DFT results

With HSE06 hybrid DFT, we obtain for Ca6NiSb2 (P-62m) (remark: doubtful: it includes the strain energy of another functional's geometry) a ΔE<sub>f</sub> of -0.6 eV per atom.
Measurements on Au3Cu (phase not stated) find a formation enthalpy of -16.1 kJ/mol (298 K). With DFT (PBEsol), we obtain for Au<sub>3</sub>Cu (R-3m) a ΔE<sub>f</sub> of 0.0 eV per atom.
When Ga2S3 (Cc) is measured, the formation enthalpy is -516 kJ/mol (298 K, thermochemical tables). With PBEsol+D3(BJ), we obtain for hexagonal Ga<sub>2</sub>S<sub>3</sub> (remark: doubtful: it includes the strain energy of another functional's geometry) a ΔE<sub>f</sub> of -0.8 eV per atom.
With DFT-LDA, we obtain for WCoPt<sub>2</sub> (I4/mmm) (remark: doubtful: it includes the strain energy of another functional's geometry) a ΔE<sub>f</sub> of -0.2 eV per atom.
Calculations on Pt<sub>3</sub>PdSe<sub>8</sub> (R-3m) with r2SCAN+D3(BJ)-ATM yield a ΔE<sub>f</sub> of -0.4 eV per atom.
Calculations on Sr2Mg2GaSn (Pmc21) with LAK (remark: doubtful: it includes the strain energy of another functional's geometry) yield a ΔE<sub>f</sub> of -0.4 eV per atom.
Calculations on Pd<sub>4</sub>Pt<sub>5</sub> (I4/mmm) with PET-OMat-S (machine-learned potential) yield a ΔE<sub>f</sub> of 0.0 eV per atom.
With r2SCAN meta-GGA, we obtain for CaAl2Si2-type BaMg<sub>2</sub>As<sub>2</sub> (P-3m1) a ΔE<sub>f</sub> of -1.2 eV per atom.
With r2SCAN+SOC, we obtain for ZrAgZn<sub>2</sub> (Fm-3m) a ΔE<sub>f</sub> of -0.2 eV per atom.
Calculations on InAlSeS (Cm) with MS2 (remark: doubtful: it includes the strain energy of another functional's geometry) yield a ΔE<sub>f</sub> of -0.8 eV per atom.
With r2SCAN meta-GGA, we obtain for TaNbWSi<sub>6</sub> (Fmm2) a ΔE<sub>f</sub> of -0.4 eV per atom.
With MACE-MPA-0 (machine-learned potential), we obtain for Mg<sub>4</sub>As<sub>3</sub>P<sub>5</sub> (P1) a ΔE<sub>f</sub> of -0.3 eV per atom.
With HSE06 hybrid DFT, we obtain for Cu<sub>2</sub>ZnGeTe<sub>2</sub>Se<sub>2</sub> (Fmm2) (remark: doubtful: it includes the strain energy of another functional's geometry) a ΔE<sub>f</sub> of -0.4 eV per atom.
Calculations on AgHg<sub>2</sub>AlS<sub>4</sub> (I-42m) with HSE06 hybrid DFT yield a ΔE<sub>f</sub> of -0.6 eV per atom.
Calculations on HfNb<sub>2</sub>VC<sub>4</sub> (I4/mmm) with MACE-MPA-0 (machine-learned potential) yield a ΔE<sub>f</sub> of -0.6 eV per atom.
Calculations on a two-dimensional crystal of Lu<sub>2</sub>CAt<sub>2</sub> (P-3m1) (1 monolayer) with r2SCAN+D3(BJ) yield a ΔE<sub>f</sub> of -1.1 eV per atom.
With PET-OMAD-S (machine-learned potential), we obtain for Sc3RuAg2 (P4/mmm) a ΔE<sub>f</sub> of -0.4 eV per atom.
With DFT (PBEsol), we obtain for Co<sub>3</sub>RhCu<sub>4</sub>Al<sub>8</sub> (Imm2) a ΔE<sub>f</sub> of -0.5 eV per atom.
Calculations on GdTaO4 (P2/c) with r2SCAN meta-GGA yield a ΔE<sub>f</sub> of -3.5 eV per atom.
With DFT (PBEsol), we obtain for Nb<sub>2</sub>N<sub>3</sub> (Pnma) a ΔE<sub>f</sub> of -1.1 eV per atom.
Calculations on MgNiSi (P4/nmm) with PET-OMat-S (machine-learned potential) yield a ΔE<sub>f</sub> of -0.4 eV per atom.
With r2SCAN meta-GGA, we obtain for CaPt2Ga2 (I4/mmm) a ΔE<sub>f</sub> of -0.9 eV per atom.
Calculations on BaAu<sub>2</sub>P<sub>4</sub> (Fddd) with DFT (PBEsol) yield a ΔE<sub>f</sub> of -0.5 eV per atom.
Calculations on La<sub>2</sub>PtSe (P6<sub>3</sub>/mmc) with r2SCAN meta-GGA yield a ΔE<sub>f</sub> of -1.7 eV per atom.
Experiment gives BaZrO3 (cubic, Pm-3m) a formation enthalpy of -1769 kJ/mol (298 K). Calculations on BaZrO3 (I4/mcm) with DFT-LDA (remark: doubtful: it includes the strain energy of another functional's geometry) yield a ΔE<sub>f</sub> of -3.8 eV per atom.
Calculations on Co2Pt3Ni (P-3m1) with DFT (PBEsol) yield a ΔE<sub>f</sub> of 0.0 eV per atom.
Calculations on Ag2CuInSe4 (I-42m) with r2SCAN meta-GGA yield a ΔE<sub>f</sub> of -0.3 eV per atom.
Calculations on ZrFeSb (P63mc) with r2SCAN+rVV10 yield a ΔE<sub>f</sub> of -0.4 eV per atom.
With r2SCAN meta-GGA, we obtain for Ti<sub>6</sub>AlSnC<sub>2</sub> (Fm-3m) a ΔE<sub>f</sub> of -0.7 eV per atom.
Calculations on TiTaIn2 (P4/mmm) with OFR2 (remark: doubtful: it includes the strain energy of another functional's geometry) yield a ΔE<sub>f</sub> of 0.0 eV per atom.
Calculations on Sr<sub>2</sub>Mo<sub>3</sub>WS<sub>12</sub> (C2) with r2SCAN meta-GGA yield a ΔE<sub>f</sub> of -1.0 eV per atom.
Calculations on Cs2CaI2Cl2 (I4/mmm) with PET-MAD-S 1.6 (machine-learned potential) yield a ΔE<sub>f</sub> of -2.2 eV per atom.